| Crystal | Symmetry | System | Method | Remark | Result | observed |
|---|---|---|---|---|---|---|
| WZrS4 | P-6m2 | +3% biaxial strain in the (0001) plane | GFN1-xTB (tight binding) | doubtful: it relaxed to a cell whose proportions differ from the given one's by over 8% | density of states within about 0.2 eV of the Fermi level 0.210 states/eV per atom; energy relative to the unstrained cell 19.64 meV/atom; mean in-plane stress, positive in tension 5.264 GPa | - |
| orthorhombic Nb2CN | #25 | -2% biaxial strain in the (100) plane | DFT (PBE) | - | longest distance from N to its first shell of neighbours 2.244 Å; strain normal to the (100) plane 0.661 % | - |
| Mn3Cu3Sn2 | P4mm | - | LDA (VWN) | - | magnetic moment 0.90 μB per atom | - |
| hexagonal Sc2TaBiN4 | #187 | +3% uniaxial strain along [1-100], other dimensions held | DFT (PBE) | - | density of states within about 0.2 eV of the Fermi level 0.277 states/eV per atom; energy relative to the unstrained cell 11.62 meV/atom; uniaxial stress, positive in tension 9.923 GPa | - |
| tetragonal CePd2Si2 | #139 | - | DFT (PBEsol) | - | lattice constant a 4.132 Å; lattice constant c 9.990 Å; density 7.965 g/cm³; mean distance to the nearest neighbour 2.547 Å; shortest distance from Si to its first shell of neighbours 2.336 Å; longest distance from Si to its first shell of neighbours 2.457 Å | a = 4.221, c = 9.896 Å (4.2 K, neutron powder diffraction) |
| rhombohedral Sc2GeHfO6 | #148 | at 3 GPa | DFT (PBEsol) | - | lattice constant a 5.469 Å; lattice constant c 14.85 Å; density 5.662 g/cm³; mean distance to the nearest neighbour 2.049 Å; mean distance from the Ge site to its 6 nearest neighbours 2.302 Å | - |
| cubic zirconium oxide | #225 | - | r²SCAN+rVV10 | - | elastic constant C44 72.44 GPa; Poisson's ratio (Hill average) 0.306; longitudinal speed of sound in a polycrystal 8.178 km/s; transverse speed of sound in a polycrystal 4.319 km/s; elastic Debye temperature 647.7 K | C44 = 60 GPa (cubic, single crystal), Poisson's ratio = 0.31 (cubic, 298 K); ZrO2 (phase not stated): longitudinal speed of sound = 7020 m/s (ceramic, sample density 5.70 g/cm3), transverse speed of sound = 3660 m/s (ceramic, sample density 5.70 g/cm3) |
| BaSrHf2O6 | I-42m | +1% biaxial strain in the (110) plane | PET-OMAD-S (machine-learned potential) | - | energy relative to the unstrained cell 3.064 meV/atom; mean in-plane stress, positive in tension 3.476 GPa | - |
| monoclinic SnGeSi10 | #8 | -3% biaxial strain in the (100) plane | DFT (PBEsol) | doubtful: the gap is so narrow that the bands may be crossed or inverted | calculated smallest direct gap 0.622 eV | - |
| tetragonal Cd2SeTe | #115 | - | DFT (PBE) | - | hole mass (harmonic mean over directions) 0.119 m_e | - |
| monoclinic ScGaAl2N4 | #6 | - | DFT (PBEsol) | - | formation energy -1.25 eV per atom | - |
| rhombohedral SrPb3S2Se2 | #166 | - | DFT (PBEsol) | - | hole mass (harmonic mean over directions) 0.198 m_e | - |
| NbW | Cmmm | -1.5% uniaxial strain along [010] | r2SCAN meta-GGA | - | density of states within about 0.2 eV of the Fermi level 0.626 states/eV per atom; mean Fermi velocity 7.464 10⁵ m/s; energy relative to the unstrained cell 1.525 meV/atom; uniaxial stress, positive in tension -2.437 GPa | - |
| monoclinic tungsten disulphide (WS2) | #14 | - | PW91 | - | calculated band gap 0.00 eV | WS2 (2H, P63/mmc): band gap = 1.35 eV (bulk) |
| In2GaN3 | Cm | +2.4% uniaxial strain along [001] | r²SCAN+D4 | - | calculated band gap 0.27 eV | - |
| rhombohedral CuAlTi2O6 | #146 | -1.5% biaxial strain in the (0001) plane | PET-MAD-S 1.6 (machine-learned potential) | - | energy relative to the unstrained cell 6.492 meV/atom; mean in-plane stress, positive in tension -7.044 GPa | - |
| tetragonal Co3Cu | #139 | +1.6% biaxial strain in the (110) plane, other dimensions held | MEAM (force field) | - | energy relative to the unstrained cell 7.324 meV/atom; mean in-plane stress, positive in tension 6.104 GPa | - |
| rhombohedral NaTiO2 | #160 | - | DFT (PBEsol) | - | density of states within about 0.2 eV of the Fermi level 0.451 states/eV per atom; mean Fermi velocity 3.434 10⁵ m/s | - |
| tetragonal tantalum(V) oxide (Ta2O5) | #139 | - | DFT (PBE) | - | calculated smallest direct gap 1.688 eV | Ta2O5 (Amm2): band gap = 4.0 eV (powder, diffuse reflectance) |
| orthorhombic In2AlAsSb2 | #44 | +1.2% biaxial strain in the (100) plane | PBE+D4 | - | energy relative to the unstrained cell 2.527 meV/atom; mean in-plane stress, positive in tension 1.115 GPa | - |
| fluorite-type niobium dihydride | #225 | - | DFT (PBE) | - | density of states within about 0.4 eV of the Fermi level 0.353 states/eV per atom; highest zone-centre vibration of the computed cell 1340 cm⁻¹ | - |
| tetragonal SiGe | #119 | - | GFN1-xTB (tight binding) | - | volume 17.9 Å³ per atom | - |
| NiRu | Pmm2 | - | DFT (PBEsol) | - | formation energy 0.10 eV per atom | - |
| HfO2 | P42/nmc | -1.6% biaxial strain in the (001) plane | DFT (PBEsol) | - | volume 10.5 Å³ per atom | unstrained HfO2 (P21/c): volume = 11.53 Å³/atom (diffraction) |
| orthorhombic YSc2In2N5 | #71 | -1% biaxial strain in the (100) plane | DFT (PBEsol) | - | energy relative to the unstrained cell 3.322 meV/atom; mean in-plane stress, positive in tension -4.131 GPa | - |
| cubic MnFe | #221 | -1.5% uniaxial strain along [111] | DFT-LDA | - | density of states within about 0.2 eV of the Fermi level 1.195 states/eV per atom; mean Fermi velocity 2.956 10⁵ m/s; spin polarisation near the Fermi level 52.48 %; largest spin moment on one atom 1.600 μB | - |
| orthorhombic Mg5HgO6 | #65 | at 5 GPa | r2SCAN meta-GGA | - | density of states within about 0.4 eV of the Fermi level 0.014 states/eV per atom | - |
| InAl3O6 | Cm | - | HSE06@PBE | - | calculated smallest direct gap 5.240 eV | - |
| monoclinic MnFe3 | #12 | - | r2SCAN meta-GGA | - | volume 10.0 Å³ per atom | - |
| SnGeSi | Imm2 | - | r2SCAN meta-GGA | - | volume 25.4 Å³ per atom | - |
| 4H-silicon carbide | - | started as P63mc | GFN1-xTB (tight binding) | - | energy relative to the R3m structure 8.11 meV/atom | - |
| GeSnI4 | - | sheet, -0.75% biaxial strain in its plane | HSE06+D3(BJ) | - | calculated smallest direct gap 3.034 eV | - |